Simulation summary

* HfPdCu, (110) film, ~7 Å thick: HSE calculated Eg 0.00 eV
* rhombohedral Li2CaAg2As2(11-20) in R-3m, thickness t = 11.0 Å: GGA-PBEsol specific surface energy 0.89 J m-2
* PtPd9Sn2 in P4/mmm, Bi substituting for Sn, 1 in 4: r²SCAN lattice parameter a 4.013 Å, unit cell dimension c 11.82 Å, avg. dopant–NN distance (12 neighbors) 2.854 Å, relative change in mean atomic volume 1.224 %
* tetragonal Ti2Pd9Al in P4/mmm: r2SCAN+rVV10 DOS within ~0.4 eV of EF 0.447 states/eV per atom
* SrTe in P63/mmc: GW (G0W0 from r2SCAN) calculated smallest direct gap 3.429 eV; vs observed: SrTe (Fm-3m): smallest direct gap = 3.6 eV (optical spectroscopy)
* hexagonal Ca2RuGa3(10-10) in P63/mmc, thickness t = 9.5 Å: r²SCAN DOS within ~0.2 eV of EF 0.554 states/eV per atom
* monoclinic MgAgSe2O6 in C2/m, antimony on the selenium site (SbSe), on 1 of 6 sublattice sites: r²SCAN energy of substitution 0.17 eV
* orthorhombic Ti3Nb3Al10 in Cmmm, hafnium on the niobium site (HfNb) (next to 12 Al), on 1 of 6 sublattice sites: SOGGA DOS within ~0.4 eV of EF 0.552 states/eV per atom
* hexagonal Y6PtIn2 in P-62m, neutral indium vacancy defect (VIn), 27-atom supercell: r²SCAN DOS within ~0.4 eV of EF 1.284 states/eV per atom
* rhombohedral Pb2TiSnO6 in R3: r2SCAN0 calculated widest band gap in the vicinity of the Fermi level 4.606 eV, calculated electronic gap between occupied and empty levels 4.606 eV
* orthorhombic Rh2Pt(100) in Pnma, thickness t = 8.1 Å: HSE12s calculated Eg 0.00 eV
* HfNbSn2S8 in Pm, sheet, 1 layer: r2SCAN+D3(BJ) ΔHf -0.96 eV atom⁻¹